[DFT-LDA] MgAl2O4 spinel (Fd-3m), +2.4% uniaxial strain along [111], other dimensions held: theoretical bandgap = 5.01 eV
[r²SCAN] ScInAl2N4 (P2/m) (remark: doubtful): direction-averaged hole mass mh (harmonic mean) = 0.577 m₀
[PET-MAD-S 1.6 (machine-learned potential)] zincblende HgS: average volume per atom = 26.2 A^3/atom; vs measured: volume 25.05 Å³/atom (diffraction)
[GAM] CaAu2In (P4/mmm): compression modulus = 45 GPa